Computed values

At the GGA-PBEsol level, Li₂HgPb (space group P6₃/mmc, No. 194) shows a mass per unit volume of 7.660 g/cm3, a ⟨d_NN⟩ of 2.873 angstrom, a lattice constant a of 4.900 angstrom, a unit cell dimension c of 8.791 angstrom and an average Hg-site bond length (9 nearest neighbors) of 3.071 angstrom.
According to GGA-PBEsol, HfTiV₂O₈ (space group Cmm2, No. 35) ((010) biaxial strain, ε = -1%) has a magnetization M of 0.17 μ_B/atom.
At the PBE+D3 level, PbZnTe₂ (space group P3m1, No. 156) (remark: without LO-TO splitting) shows an ω_max(Γ) of 191 cm⁻¹.
According to PBE+D2, GaAlPSb (space group R3m) (remark: doubtful) has a conduction-band effective mass of 0.30 mₑ.
At the r²SCAN+D3(BJ) level, Bi2Se (space group P-3m1) (-0.5% biaxial strain in the (0001) plane) shows a (0001) out-of-plane strain of 0.457 %.
According to rev-vdW-DF2, herzenbergite (SnS) has a volume of 24.7 Å³ per atom. Measurements on it find a volume of 24.31 Å³/atom (diffraction).
At the PET-OMat-S (machine-learned potential) level, rutile NiF₂ (space group P4₂/mnm, No. 136) ((001) biaxial strain, ε = -1.6%) shows a volume of 11.3 Å³ per atom. Experiment gives unstrained NiF2 (P42/mnm) a volume of 11.12 Å³/atom (diffraction).
According to DFT-LDA, VTaO₂Se₂ (space group Cmmm, No. 65) has a computed bandgap of 0.00 eV.
According to GGA-PBE, cubic SrSnO₃ (space group Pm3̄m, No. 221) (under 5 GPa) (remark: doubtful) has a volume of 13.4 Å³ per atom. Experimentally, SrSnO3 (Pnma) at ambient pressure has a volume of 13.07 Å³/atom (diffraction).
According to GGA-PBEsol, wurtzite GeC (space group P63mc) has a volume of 11.9 Å³ per atom.
According to GGA-PBE, SnSi₄Ge₅ (space group I4̄m2, No. 119) (remark: without LO-TO splitting) has an ω_max(Γ) of 385 cm⁻¹.
According to PET-OMat-S (machine-learned potential), α-cristobalite SiO₂ (space group P4₁2₁2, No. 92) has an E − E(P1) of -38.36 meV atom⁻¹.
According to GGA-PBE, HfMoN₂ (space group Pmm2, No. 25) has a volume of 11.0 Å³ per atom.
At the GGA-PBE level, V2TaNbO8 (space group C2/m) (-1.5% uniaxial strain along [100]) shows a volume of 11.2 Å³ per atom.
At the GGA-PBEsol level, ZnHg₂STe₂ (space group P3m1, No. 156) shows a bulk modulus B_0 of 49 GPa.
At the PBE+D3(BJ) level, bayerite H3AlO3 (space group P21/c) shows a conduction-band effective mass of 0.43 mₑ.